DFT results

PBE gives orthorhombic HfTaO4 (space group #65) an average volume per atom of 12.4 Å^3/atom.

r2SCAN+rVV10 predicts that orthorhombic SnC3 (space group #44) has an average volume per atom of 10.6 Å^3/atom.

r2SCAN predicts that rhombohedral GaAlNP (space group #160) has an average volume per atom of 15.5 Å^3/atom.

PET-MAD-S 1.6 (machine-learned potential) predicts that rhombohedral ordered Cd3As1.5P0.5 (space group #166) has an average volume per atom of 25.3 Å^3/atom.

PET-OMat-S (machine-learned potential) gives wolframite-type ScTaO4 (space group #13) ((100) plane strained biaxially by +0.8%) an average volume per atom of 12.0 Å^3/atom.

Stillinger-Weber (force field) gives trigonal ordered ZnS0.5Se0.5 (space group #156) ((0001) plane strained biaxially by +2%) an average volume per atom of 21.9 Å^3/atom.

PBE predicts that cubic elpasolite K2NaCrF6 has an average volume per atom of 14.8 Å^3/atom. In the lab, it shows a volume of 14.17 Å³/atom (293 K, diffraction).

SevenNet-0 (machine-learned potential) gives tetragonal BaPdAgIn2 (space group #107) an average volume per atom of 27.0 Å^3/atom.